DFT results

When Cu3AsSe4 (Pmn21) is calculated with r2SCAN+rVV10, the E_form is -0.17 eV atom⁻¹. As measured, Cu3AsSe4 (I-42m) has a formation enthalpy of -157.2 kJ/mol (298 K, EMF).

When epsilon-ferric oxyhydroxide is calculated with Meep, on r2SCAN+U with the gap of HSE06, the wire-grid PER at 248 nm is 24.5 dB and the transmittance of the wire-grid polariser at a wavelength of 248 nm is 49 %.

We ran AMSET, without screening, in r2SCAN with spin-orbit coupling on Ni3 Se8 Ta2 (No. 55) (temperature: 300, carriers: holes, doping: 19) and found that its hole mobility at 300 K (AMSET) is 17 cm2/V·s, its p-type Seebeck coefficient S (10¹⁹ cm⁻³, 300 K, AMSET) is 490 μV/K and its maximum p-type power factor at 300 K from AMSET is 17.3 μW/(cm K²).

We ran vdW-DF-cx on Li1 Na1 Te1 (No. 62) and found that its E_form is -1.01 eV atom⁻¹.

When Ge2 O7 Sr3 (No. 139) (temperature: 300) is calculated with Boltzmann equation in r2SCAN, the average κ_L (r2SCAN, 300 K) is 7.79 W/(m K), the 300 K lattice thermal conductivity (LTC) in the lowest-κ direction from r2SCAN Boltzmann transport calculations is 5.17 W/(m K), the ratio of κ_L in the most conductive direction to that in the least conductive at 300 K (Boltzmann transport, r²SCAN) is 1.76, the mean relative phonon linewidth at 300 K (BTE, r2SCAN) is 2.50 % and the fractional contribution of intermode tunnelling to κ_ph at T = 300 K from the phonon Boltzmann equation in r2SCAN is 6.95 %.

When Cu2 Ge1 Mg1 Te4 (No. 121) is calculated with Boltzmann equation in r2SCAN+rVV10, the fractional contribution of intermode tunnelling to κ_ph at T = 300 K from the phonon Boltzmann equation in r2SCAN is 1.00 %, the ratio of κ_L in the most conductive direction to that in the least conductive at 300 K (Boltzmann transport, r²SCAN) is 1.28, the 300 K lattice thermal conductivity (LTC) in the lowest-κ direction from r2SCAN Boltzmann transport calculations is 5.22 W/(m K), the mean relative phonon linewidth at 300 K (BTE, r2SCAN) is 1.30 % and the isotropically averaged lattice contribution to the thermal conductivity at 300 K (vdW-corrected r2SCAN) is 6.19 W/(m K).

When D019 Fe3Ga is calculated with r2SCAN, the E_form is -0.09 eV atom⁻¹.

When Al1 Cd1 Cu1 Te3 (No. 8) is calculated with r2SCAN, the computed Kane energy E_P of the lowest direct interband transition is 1.62 eV.

We ran r2SCAN on Ga1 Li2 Pd1 (No. 216) and found that its crystallographic density D_x is 5.70 g/cm^3, its energy relative to the most stable decomposition products is -22 meV atom⁻¹, its cohesive energy per atom is 3.06 eV atom⁻¹ and its DOS at E_F is 0.34 per eV per atom.

We ran r2SCAN+rVV10 on S2 Sc1 Tl1 (No. 194) and found that its max. AOFM for longitudinal acoustic waves is 34.71 10⁻¹⁵ s³/kg, its largest Brillouin scattering figure of merit n⁷p²/ρv is 1832 10⁻⁹ m² s/kg, its orientation-averaged dn/dp is 21.92 10⁻³ per GPa and its highest photoelastic stress coefficient is 13.66 per TPa.

We ran HSE06 on In2 O5 Si1 (No. 58) and found that its computed smallest direct band-gap energy E_g,dir is 4.02 eV, its crystallographic density D_x is 4.90 g/cm^3 and its energy relative to the most stable decomposition products is 52 meV atom⁻¹.

We ran PBEsol on a (010)-oriented surface of Au2 Ba3 Sn3 (No. 63) and found that its electron work function is 2.39 eV.

We ran r2SCAN on the (11-20) surface of Al2(CN2)3 (R-3c) and found that its surface energy is 0.65 J m-2.

We ran the Boltzmann equation for a metal (on r2SCAN's electron-phonon coupling, with PBEsol's spin-orbit correction) on A15 Zr3Au and found that its electron λ_mfp (300 K, r2SCAN, any SOC correction applied) is 3.4 nm, its ρ_ph(300 K) is 51.62 μΩ·cm, its r2SCAN resistivity of a square wire of width 8 nm at 300 K, including any spin-orbit correction is 64.9 μΩ·cm, its Drude relaxation time at 300 K (r2SCAN, with any spin-orbit correction) is 7.5 fs, its resistivity along the most resistive direction divided by that along the least resistive (r²SCAN, any spin-orbit correction included) is 1.00 and its phonon-limited resistivity at 300 K along the most conductive direction (r2SCAN, with any spin-orbit correction) is 51.62 μΩ·cm.

When Ho1 Na1 Se2 (No. 166) (temperature: 300, grain: 20) is calculated with Boltzmann equation in r2SCAN, the orientation-averaged phonon thermal conductivity at 300 K from r²SCAN Boltzmann transport calculations is 3.35 W/(m K), the 300 K lattice thermal conductivity (LTC) in the lowest-κ direction from r2SCAN Boltzmann transport calculations is 1.41 W/(m K), the ratio of κ_L in the most conductive direction to that in the least conductive at 300 K (Boltzmann transport, r²SCAN) is 3.07, the mean relative phonon linewidth at 300 K (BTE, r2SCAN) is 1.78 %, the fractional contribution of intermode tunnelling to κ_ph at T = 300 K from the phonon Boltzmann equation in r2SCAN is 3.30 % and the mean phonon thermal conductivity κ_ph at 300 K and 20 nm grain size calculated with the r2SCAN functional is 1.83 W/(m K).

When Ag2 Be1 S4 Sn1 (No. 121) is calculated with r2SCAN+rVV10, the shear modulus is 21 GPa and the elastic modulus (E) is 57 GPa.

We ran isotropic Eliashberg theory in r2SCAN on Be1 Sc2 Si3 (No. 69) and found that its isotropic Eliashberg T_c (r2SCAN, SOC-corrected where applicable) is 0.0 K.

When B3 O6 Sc1 (No. 5) is calculated with perturbation theory (r2SCAN), the ε_∞ used in AMSET is 2.8.

We ran phonons at Γ and the response to a field (r2SCAN+rVV10) on Ag1 As1 Ga2 Se2 (No. 119) and found that its static dielectric constant ε_s (AMSET input) is 12.0 and its effective POP energy is 25 meV.

We ran HSE06 on Al1 Ba1 N7 O2 Si5 (No. 1) and found that its high-frequency relative permittivity is 3.66, its lowest optical phonon frequency ω_opt(Γ) is 52 cm-1 and its maximum phonon frequency ω_max at Γ (with NAC) is 1194 cm-1.

When Ge2 La1 Rh3 (No. 194) is calculated with r2SCAN, the E_form is -0.79 eV atom⁻¹.

We ran r2SCAN on RaSi6N8 (Imm2) and found that its net magnetic moment μ is 0.00 μ_B/atom.

When Ru1 Sn2 Tm2 (No. 12) is calculated with r2SCAN+rVV10, the V/N is 23.0 Å^3/atom.

We ran r2SCAN on the (31-1) surface of Hf2V2C3 (C2/m) and found that its electron work function is 3.93 eV.

When Ba2 Cu1 I1 O2 (No. 11) is calculated with HSE06, the net magnetic moment μ is 0.00 μ_B/atom.

We ran r2SCAN on Cd2 Mn1 Te3 (No. 44) and found that its computed VBM–CBM gap is 1.68 eV.

When ilmenite CdTiO3 (R-3) is calculated with r2SCAN with the gap of HSE06, with independent particles, the maximum principal long-wavelength index of refraction is 2.21 and the Wemple–DiDomenico oscillator energy is 8.1 eV.

We ran HSE06 on strontium orthogermanate (No. 14) and found that its computed VBM–CBM gap is 5.48 eV.

We ran r2SCAN on B1 Bi3 O9 Te1 (No. 173) and found that its V/N is 14.1 Å^3/atom. As measured, B1 Bi3 O9 Te1 (P63) has a volume of 13.97 Å³/atom (293 K, diffraction).

We ran DD-RSH-CAM on F1 Mg5 O12 P3 (No. 176) and found that its computed difference between the lowest direct and fundamental band gaps (E_dir − E_g) in DD-RSH-CAM is 0.10 eV.

When In3 Ru1 (No. 136) is calculated with r2SCAN+rVV10, the B_0 is 99 GPa.

We ran Meep, on r2SCAN with the gap of HSE06 on La1 O6 Sb1 Ti1 (No. 149) and found that its metalens zone efficiency at 532 nm is 27.2 %.